First-principles data

| compound | space group | case | method | remark | result | experimental value |
|---|---|---|---|---|---|---|
| HfZr3CN3 | P4mm | (110) surface, 6.9 Å film | r2SCAN+SOC | - | electron work function 2.34 eV | - |
| Hf3ZrCo4Ni4In4 | #215 | - | LDA | - | magnetization M 0.12 μB per atom | - |
| Mg4YCu2 | R-3m | (10-11) surface, 12.2 Å film | HSE06 | - | electron work function 3.66 eV | - |
| Ti4MoC4 | I4/m | (001) surface, 6.5 Å film | HSEsol+SOC | - | calculated energy gap 0.00 eV | - |
| palladium selenide (Pd5Se8) | #119 | neutral selenium self-interstitial, 26-atom simulation cell | r2SCAN | - | electronic density of states near the Fermi level (within about 0.4 eV) 0.411 states/eV per atom | - |
| SnGe2STe2 | Pm | neutral Sn-on-S antisite (next to 4 Ge and 2 Sn), 24-atom cell, from the pure elements | PBEsol | - | ΔE_f 1.47 eV | - |
| Pd2P | Fm-3m | - | HSE06 | - | electronic density of states near the Fermi level (within about 0.4 eV) 0.543 states/eV per atom | - |
| B1 indium(III) arsenide | - | - | r2SCAN | - | mean atomic volume 22.9 A^3/atom | InAs (F-43m): volume 27.79 Å³/atom (diffraction) |
| Ag2Cu3Al8 intermetallic | #65 | (110) face, thickness t = 20.5 Å | optB86b-vdW | - | electronic density of states near the Fermi level (within about 0.2 eV) 0.281 states/eV per atom | - |
| hafnium nitride (Hf5N4) | #87 | - | HSE06 | doubtful: it includes the strain energy of another functional's geometry | formation energy -1.59 eV atom⁻¹ | - |
| manganese chromium tin oxide (MnCr2SnO6) | #146 | iron dopant on a chromium site (site 2 of 2), site fraction 1/8 | r2SCAN0 | - | calculated highest occupied to lowest unoccupied eigenvalue gap 3.819 eV; net spin magnetisation per cell 6 μB; maximum atom-resolved spin moment 4.384 μB | - |
| LaNb2Al4 intermetallic | #139 | - | r2SCAN+SOC | - | electronic density of states near the Fermi level (within about 0.2 eV) 0.798 states/eV per atom | - |